DFT results

Task: estimate the SevenNet-0 (machine-learned potential) result for AlFe2Hf (Fm-3m, No. 225) (+1% uniaxial strain along [110]).
Answer: volume 14 Å³/atom

Q: What does rVV10 give for C10H6Cl2N2O4 (P-1, No. 2)?
A: The volume is 12 Å³/atom.
As measured, it has a volume of 12.18 Å³/atom (230 K, diffraction).

Q: What does SG4 give for CuLuSb2 (P4/nmm, No. 129)?
A: The density of states within about 0.2 eV of the Fermi level is 0.305 states/eV per atom.

Task: estimate the DFT-LDA result for CoCdO2 (P4/nmm, No. 129) (remark: not the ground state).
Answer: formation energy -0.9 eV/atom